DFT results

Formula, Space group, experimental value, Theory, Result
La3Ni2Sn7, "Cmmm, #65", -, r²SCAN, mass per unit volume 7.62 g/cc; decomposition energy (negative if stable) -12 meV per atom; cohesive energy of the solid 4.32 eV per atom; density of states at the Fermi level 0.34 per eV per atom
CaRuRhP2, "P4/nmm, #129", -, r²SCAN, E_f -1.03 eV per atom
zircon-type YbAsO4, -, -, r²SCAN, E_f -2.40 eV per atom
NiCu6Zn, "P4/mmm, #123", -, r²SCAN, E_f -0.05 eV per atom
LaRh3Ge2, "P6/mmm, #191", -, r²SCAN, average volume per atom 17.5 Å³/atom
AgPbSeF, P4/nmm, -, r²SCAN+rVV10, calculated electronic band gap 1.54 eV
Sr2MnGeO6, "Fm-3m, #225", -, r²SCAN, mass per unit volume 6.03 g/cc; decomposition energy (negative if stable) 63 meV per atom; cohesive energy of the solid 5.29 eV per atom
Cs2BiGaBr6, "Fm-3m, #225", -, HSE06, calculated electronic band gap 1.19 eV
Li3Y3GaAl2, "P-62m, #189", -, GGA-PBE, mass per unit volume 3.44 g/cc; decomposition energy (negative if stable) 51 meV per atom; cohesive energy of the solid 3.28 eV per atom; density of states at the Fermi level 0.85 per eV per atom
NaYSe2, "R-3m, #166", -, HSE06, calculated electronic band gap 2.72 eV
AlN, -, -, DD-RSH-CAM, calculated difference between the lowest direct and fundamental band gaps (E_dir − E_g) in DD-RSH-CAM 0.00 eV
Li2CaRh4Ge2, "I4/mmm, #139", -, r²SCAN, mass per unit volume 7.29 g/cc; cohesive energy of the solid 4.34 eV per atom; density of states at the Fermi level 0.44 per eV per atom
Rb2Pd3Se4, "Fmmm, #69", -, r²SCAN+rVV10, net magnetic moment μ 0.00 μB per atom
La2CuIrO6, P-1, "La2CuIrO6 (triclinic double perovskite, P-1): ordered moment = 0.69 μB (for Cu, 1.6 K, neutron powder diffraction)", r²SCAN+rVV10, largest atom-resolved magnetic moment 0.63 Bohr magnetons; saturation magnetisation μ_0M_s 0.19 T; abs((N_↑ − N_↓)/(N_↑ + N_↓)) at E_F 100 %; energetic preference for ferromagnetism over the lowest-lying alternative ordering 16 meV per magnetic atom
GaAlN2, Pmc21, -, GGA-PBE, E_f -0.90 eV per atom
HgCo3O6, C2/m, -, "derived from a Pourbaix diagram (r²SCAN+U, with tabulated energies of ions and oxides)", highest energy above the Pourbaix hull per Co atom at pH 14 for potentials from 0.6 to 1.5 V 0.88 eV